Computed values

compound, space group, case, method, remark, result, measured
ordered In0.2Al0.8Sb, "Imm2, orthorhombic", (001) plane strained biaxially by +3%, r²SCAN, doubtful, mean electronic relative permittivity 11.34; long-wavelength refractive index (mean over directions) 3.367, -
CN2Nb2V, "Amm2, orthorhombic", lattice parameters set to TaNb2CN2 values, AM05, -, theoretical band gap 0.00 eV, -
triclinic CaGe2O5, -, (100) plane strained biaxially by -2%, PET-OMat-S (machine-learned potential), -, volume 11.5 Å³ per atom, unstrained CaGe2O5 (P-1): volume = 11.35 Å³/atom (diffraction)
MoRhW6, "Cmmm, orthorhombic", -, PET-MAD-S 1.6 (machine-learned potential), -, volume 15.6 Å³ per atom, -
GaIn2Sb3, "I-4m2, tetragonal", -, r²SCAN, -, volume 33.0 Å³ per atom, -
MnP-type NiSi, Pnma, +3% biaxial strain in the (001) plane, r²SCAN, -, longest distance from Si to its first shell of neighbours 2.728 Å; strain normal to the (001) plane -2.885 %, -
Ca4Pt, "Pm-3m, cubic", -, HISS, -, density of states within about 0.2 eV of the Fermi level 0.509 states/eV per atom, -
Cd2Mg2STe3, "P3m1, trigonal", -, r²SCAN, -, formation energy -0.89 eV per atom, -
AlPt2Y, "R-3m, rhombohedral", -, SCAN, -, density of states within about 0.2 eV of the Fermi level 0.461 states/eV per atom; mean Fermi velocity 6.502 10⁵ m/s, -
Fe4HfPd, "F-43m, cubic", strained +2.25% in shear between [110] and [001], TM, -, density of states within about 0.2 eV of the Fermi level 0.847 states/eV per atom; spin polarisation near the Fermi level -30.66 %; largest spin moment on one atom 2.220 μB, -
GaAlN2, I-42d, -2.25% biaxial strain in the (001) plane, DD-r2SCANH, -, theoretical smallest direct gap 5.014 eV, -
PdRhTi4, "P4/mmm, tetragonal", -, r²SCAN, -, resistivity from phonons at 300 K (in the basal plane) 18.71 μΩ cm; resistivity from phonons at 300 K (along c) 39.12 μΩ cm; electron-phonon coupling constant λ 0.310; electrons' mean free path at 300 K 6.664 nm, -
CdPbSe4Sn2, "P2/m, monoclinic", +1.5% [100] uniaxial strain, GAM, -, "energy relative to the unstrained cell 0.854 meV/atom; uniaxial stress, positive in tension 0.679 GPa", -
CsCl-type CoSi, "Pm-3m, cubic", +1% [001] uniaxial strain, GGA-PBEsol, -, theoretical band gap 0.00 eV, -
AuC2SiTa4, "P-6m2, hexagonal", -, PET-MAD-S 1.6 (machine-learned potential), -, elastic constant C44 110.8 GPa; Poisson's ratio (Hill average) 0.318; longitudinal speed of sound in a polycrystal 4.766 km/s; transverse speed of sound in a polycrystal 2.462 km/s; elastic Debye temperature 339.6 K, -
Mn5Si, "R32, rhombohedral", -, GGA-PBEsol, -, volume 10.5 Å³ per atom, -
MoN2Zn, "P6_3/mmc, hexagonal", (10-10) plane strained biaxially by +1.5%, HSE, -, lattice constant c 10.85 Å; density 7.968 g/cm³; mean distance to the nearest neighbour 2.113 Å; shortest distance from Zn to its first shell of neighbours 2.173 Å; longest distance from Zn to its first shell of neighbours 2.217 Å; strain normal to the (10-10) plane -0.869 %, -
CoIrRuW, "Pmmm, orthorhombic", -, mBEEF, -, formation energy -0.15 eV per atom, -
NbO4Sb, "Cmc2_1, orthorhombic", -, SevenNet-0 (machine-learned potential), -, formation energy -2.05 eV per atom, -
In4N2PSb, "P3m1, trigonal", -, GGA-PBEsol, without LO-TO splitting, highest zone-center phonon frequency 484 cm⁻¹, -
ZrTaAlC, P63mc, -, PET-OMat-S (machine-learned potential), -, shear modulus (Hill average) 100.1 GPa; Young's modulus (Hill average) 244.9 GPa; elastic constant C11 274.6 GPa; elastic constant C12 81.07 GPa; elastic constant C13 86.03 GPa; elastic constant C33 273.6 GPa, -
Ga2MgSe4, "I-4, tetragonal", -, GGA-PBEsol, -, long-wavelength refractive index (mean over directions) 2.618, -
AgClCs2, "Cmcm, orthorhombic", -, GGA-PBEsol, -, formation energy -0.94 eV per atom, -
IrTa, "Pnma, orthorhombic", -, GGA-PBEsol, -, volume 15.9 Å³ per atom, IrTa (Pmma): volume = 15.47 Å³/atom (diffraction)
AgS2Y, "C2, monoclinic", -, PET-OMAD-S (machine-learned potential), without LO-TO splitting, highest zone-center phonon frequency 288 cm⁻¹, -
C4Cr2HfSi, "P3m1, trigonal", -, HSE, -, density of states within about 0.2 eV of the Fermi level 0.152 states/eV per atom; shear modulus (Hill average) 52.06 GPa; Young's modulus (Hill average) 143.9 GPa; elastic constant C11 324.6 GPa; elastic constant C12 175.0 GPa; elastic constant C13 125.1 GPa, -
B19 MoRh, Pmma, +2.4% uniaxial strain along [010], GGA-PBEsol, without LO-TO splitting, highest zone-center phonon frequency 222 cm⁻¹, -
MoSi2-type AlAu2, -, (110) plane strained biaxially by +2%, LDA, -, volume 16.1 Å³ per atom, -
AlS, Fmm2, -, rVV10, without LO-TO splitting, highest zone-center phonon frequency 481 cm⁻¹, -
O6SrV2, "C2/m, monoclinic", (010) plane strained biaxially by +0.8%, GGA-PBEsol, without LO-TO splitting, highest zone-center phonon frequency 909 cm⁻¹, -
Li7O6Ta, "R3, rhombohedral", (0001) plane strained biaxially by +1.2%, GGA-PBEsol, -, static dielectric constant 13.4, -
MoCu2, C2/c, -, HSE, -, density of states within about 0.2 eV of the Fermi level 0.377 states/eV per atom, -